First-principles data

Formula	Symmetry	System	Method	Remark	Result	experiment
hexagonal Nb3Ti3Ge2Si	P-62m, No. 189	-	LDA	-	density of electronic states g(E) within roughly 0.2 eV on either side of the Fermi level 0.764 states/eV per atom	-
hexagonal ZrCuSi	P-6m2, No. 187	-	SCAN	-	formation energy from the elements -0.69 eV atom⁻¹	-
triclinic PdSiS4	P-1, No. 2	-	DSH	-	calculated bandgap 1.20 eV	-
monoclinic Pd6AgAu3Sn2	Cm, No. 8	-	HISS	-	density of electronic states g(E) within roughly 0.4 eV on either side of the Fermi level 0.232 states/eV per atom	-
rhombohedral MnCo3	R-3m, No. 166	-	r²SCAN	-	atomic volume 11.7 A^3/atom	-
tetragonal YRu2GeSi	I4mm, No. 107	-	optB86b-vdW	-	atomic volume 17.1 A^3/atom	-
tetragonal Pt2Si	P4/nmm, No. 129	-	PET-OMat-S (machine-learned potential)	-	atomic volume 15.3 A^3/atom	Pt2Si (I4/mmm): volume = 15.49 Å³/atom (diffraction)
trigonal MgTlO6Br	P312, No. 149	constrained to the MgTlO6I lattice	HSE	without LO-TO splitting	maximum zone-center phonon frequency (no LO-TO splitting) 652 cm⁻¹	-
rhombohedral Zn2SnSiO6	R3, No. 146	+3.6% (11-20) biaxial strain	N12-SX	-	calculated minimum direct band gap 3.628 eV	-
orthorhombic InHfF5	Imm2, No. 44	-	GGA-PBEsol	doubtful: the cell may not be fully relaxed; without LO-TO splitting	maximum zone-center phonon frequency (no LO-TO splitting) 590 cm⁻¹	-
rhombohedral BaCdBiBr	R-3m, No. 166	-	HSE	-	formation energy from the elements -1.25 eV atom⁻¹	-
rhombohedral Fe2Co2Al	R-3m, No. 166	-	HISS	-	calculated bandgap 0.00 eV	-
orthorhombic ordered Cd0.25Zn0.75S	Amm2, No. 38	-	HSE	-	calculated bandgap 2.85 eV	Cd0.25Zn0.75S (alloy, P63mc): band gap = 3.2 eV (film, optical absorption)
tetragonal Mg5OTe4	I-4m2, No. 119	-	r²SCAN	-	atomic volume 27.1 A^3/atom	-
monoclinic Ag2Bi2S3Se	C2, No. 5	-	TPSSh	-	calculated bandgap 1.12 eV	-
orthorhombic VPd2	Cmcm, No. 63	-	r²SCAN	-	total magnetic moment per atom 0.30 μB/atom	-